{"compound": "ordered Hf₀.₅Zr₀.₅O₂", "space_group": "No. 59", "system": "+2% biaxial strain in the (001) plane, other dimensions held", "method": "DFT-PBEsol", "remark": "without LO-TO splitting", "top zone-centre optical mode [cm-1]": 632}
{"compound": "Lu₃GeN₃O₂", "space_group": "No. 42", "method": "MACE-MPA-0 (machine-learned potential)", "remark": "without LO-TO splitting", "top zone-centre optical mode [cm-1]": 890}
{"compound": "TiSiO4", "space_group": "F-43m", "method": "DFT-r2SCAN", "remark": "without LO-TO splitting", "top zone-centre optical mode [cm-1]": 1094}
{"compound": "HfPtSi", "space_group": "F-43m", "method": "DFT-PBEsol", "remark": "without LO-TO splitting", "top zone-centre optical mode [cm-1]": 264}
{"compound": "In4PSb3", "space_group": "P-4m2", "method": "DFT-PBEsol", "remark": "without LO-TO splitting", "top zone-centre optical mode [cm-1]": 267}
{"compound": "anatase-type SnO₂", "space_group": "No. 141", "method": "DFT-r2SCAN", "remark": "without LO-TO splitting", "top zone-centre optical mode [cm-1]": 748, "measured": "SnO2 (rutile, P42/mnm): highest zone-centre phonon = 779.2 cm⁻¹ (powder, Raman)"}
{"compound": "TaRuCoAl", "space_group": "No. 99", "system": "at 4 GPa", "method": "MACE-MPA-0 (machine-learned potential)", "remark": "without LO-TO splitting", "top zone-centre optical mode [cm-1]": 352}
{"compound": "ordered W₀.₅Mo₀.₅Se₂", "space_group": "No. 187", "method": "PBEsol+D3(BJ)", "remark": "without LO-TO splitting", "top zone-centre optical mode [cm-1]": 358}
{"compound": "LaAlTe3", "space_group": "I-4m2", "method": "DFT-PBEsol", "remark": "without LO-TO splitting", "top zone-centre optical mode [cm-1]": 298}
{"compound": "ordered In₀.₈Al₀.₂Sb₀.₈As₀.₂", "space_group": "No. 44", "method": "PET-OMat-S (machine-learned potential)", "remark": "without LO-TO splitting", "top zone-centre optical mode [cm-1]": 298}
{"compound": "ScCl₃", "space_group": "No. 148", "method": "PET-OMat-S+D3(BJ) (machine-learned potential)", "remark": "without LO-TO splitting", "top zone-centre optical mode [cm-1]": 349}
{"compound": "ScYN2", "space_group": "P3m1", "method": "DFT-PBEsol", "remark": "without LO-TO splitting", "top zone-centre optical mode [cm-1]": 547}
{"compound": "matlockite (PbFCl)", "space_group": "No. 129", "method": "SevenNet-l3i5 (machine-learned potential)", "remark": "without LO-TO splitting", "top zone-centre optical mode [cm-1]": 261}
{"compound": "AlP", "space_group": "No. 186", "system": "at 10 GPa", "method": "DFT (LDA)", "remark": "without LO-TO splitting", "top zone-centre optical mode [cm-1]": 489}
{"compound": "AlAs", "method": "DFT-PBEsol", "remark": "without LO-TO splitting", "top zone-centre optical mode [cm-1]": 353, "measured": "highest zone-centre phonon = 363 cm⁻¹ (zinc blende, Raman)"}
{"compound": "PbTiO₃", "space_group": "No. 38", "system": "on the lattice of PbZrO3", "method": "MACE-MPA-0 (machine-learned potential)", "remark": "without LO-TO splitting", "top zone-centre optical mode [cm-1]": 623, "measured": "unstrained PbTiO3 (tetragonal, P4mm): highest zone-centre phonon = 794 cm⁻¹ (single crystal, A1(LO3) mode, Raman)"}